1T-ZrS₂ by revPBE+D3 → electronic permittivity 10.7 [measured: electronic permittivity 9.23 (CdI2 type, in the basal plane, 298 K, infrared reflectance)]
zircon-type VTbO₄ by PBE+U → bulk modulus 127 GPa [measured: bulk modulus 122 GPa (zircon, powder, 300 K, high-pressure synchrotron XRD)]
rock-salt CsF (Fm3̄m, No. 225) by HSEsol → calculated band gap 7.24 eV [measured: band gap 9.9 eV]
alpha-Zr by BEEF-vdW → bulk modulus 95 GPa [measured: bulk modulus 95.3 GPa (hcp, 298 K, self-consistent average of single-crystal elastic constants)]
Al₂ZnO₄ spinel (Fd3̄m, No. 227) by revTPSS → elastic constant C33 284 GPa, elastic constant C44 136 GPa, elastic constant C66 136 GPa [measured: C44 139 GPa (spinel, single crystal, 298 K, Brillouin scattering)]
MoBr3 (Pmmn) by optB86b-vdW → spin moment of Mo 1.51 μB
GaN by BEEF-vdW → lattice constant a 3.230 Å, lattice constant c 5.266 Å [measured: a = 3.189, c = 5.182 Å (hexagonal, 300 K)]
MoNa₃O₄Cl (P4/nmm, No. 129) by revTPSS → volume 17.0 Å³/atom [measured: volume 16.66 Å³/atom (296 K, diffraction)]
PdAg₂O₂ (Immm, No. 71), structure from r2SCAN relaxation by r2SCAN0 → calculated band gap 2.07 eV
PtSe₂ (P3̄m1, No. 164), structure from r2SCAN relaxation by DD-RSH-CAM with spin-orbit coupling → calculated least direct gap 1.18 eV
rock-salt YS (Fm-3m) by DFT (r2SCAN) → isotropic shear modulus 48.0 GPa, isotropic Young's modulus 124 GPa, elastic constant C11 242 GPa, elastic constant C12 29.3 GPa, elastic constant C13 29.3 GPa, elastic constant C33 242 GPa [measured: shear modulus 48.88 GPa (NaCl type, polycrystal), Young's modulus 125.5 GPa (single crystal, isotropic average of ultrasonic single-crystal elastic constants), C11 250 GPa, C12 20 GPa]
inverse spinel Fe₂NiO₄ (Imma, No. 74) by r2SCAN+rVV10 (remark: the highest polar mode's) → TO phonon at Γ 672 cm⁻¹
BiRbGeS₄ (P2₁/c, No. 14) by r2SCANh → calculated least direct gap 2.99 eV
Pb2(VO)3(SeO3)5 (Pnma) by revPBE (remark: it relaxed far from the starting structure; in its own antiferromagnetic order) → magnetic moment 0.00 μB/atom
V₄Ba₂Te₃O₁₈ (C2/c, No. 15) by DFT-PBE (remark: it relaxed far from the starting structure) → formation energy -2.10 eV/atom
bixbyite In2O3 (Ia-3) by B3LYP → lattice constant a 10.241 Å [measured: a = 10.1 Å (cubic, 300 K)]
Fe₂CdO₄ spinel ferrite by PBE0 → formation energy -1.56 eV/atom [measured: formation enthalpy -1065 kJ/mol (298 K)]
Co2Si (Pnma) by PBE0 → spin moment of Co 1.63 μB
α-VNaO₃ by rVV10 → formation energy -2.47 eV/atom [measured: formation enthalpy -1145 kJ/mol (monoclinic, 298 K)]
BiPdLa (F4̄3m, No. 216) by r2SCAN+D4 → isotropic shear modulus 35.7 GPa, isotropic Young's modulus 92.9 GPa, isotropic Poisson's ratio 0.302, elastic constant C11 138 GPa, elastic constant C12 48.2 GPa, elastic constant C13 48.2 GPa [measured: Young's modulus 83 GPa (half-Heusler, polycrystal, spark plasma sintered, PEM)]
Nd₂Te₃ (Pnma, No. 62) by B3LYP (remark: 4f levels left out) → calculated band gap 1.13 eV [measured: Nd2Te3 (phase not stated): band gap 0.8 eV]
chalcopyrite GaAgSe₂ by BLYP → lattice constant a 6.180 Å, lattice constant c 11.522 Å [measured: a = 5.985, c = 10.9 Å (chalcopyrite, 298 K)]
Cs3Nb2AsSe11 (Cc), on the r2SCAN+rVV10 structure by HSE06 with spin-orbit coupling → calculated least direct gap 2.03 eV
monoclinic ZrO2 (P21/c) by B3LYP → calculated band gap 5.61 eV [measured: band gap 5.5 eV]
AlGdO₃ perovskite (Pnma, No. 62) by r2SCANh → volume 10.3 Å³/atom [measured: volume 10.38 Å³/atom (295 K, diffraction)]
Th3P4-type La₃Se₄ by PBE+D3 → longitudinal speed of sound 4.11 km/s, transverse speed of sound 2.17 km/s, Debye temperature 245 K [measured: Debye temperature 195 K (calorimetric)]
MnKCs₂F₆ (Fm3̄m, No. 225) by BEEF-vdW → spin moment of Mn 3.25 μB
LaAu2Ge2 (I4/mmm) by optB86b-vdW → longitudinal speed of sound 3.59 km/s, transverse speed of sound 1.75 km/s, Debye temperature 211 K
SrO₂H₂ (Pnma, No. 62) by DFT (r2SCAN) → lattice constant a 9.833 Å, lattice constant b 3.915 Å, lattice constant c 6.041 Å
C15 ScAl2 (Fd-3m) by r2SCAN0 → volume 17.9 Å³/atom
UO2 (Fm-3m) by HSE06+D3 → spin moment of U 1.70 μB [measured: ordered moment 1.8 μB (fluorite, for U, 0 K)]
NaMnF3 (Pnma) by r2SCAN0 → volume 12.4 Å³/atom [measured: volume 12.76 Å³/atom (diffraction)]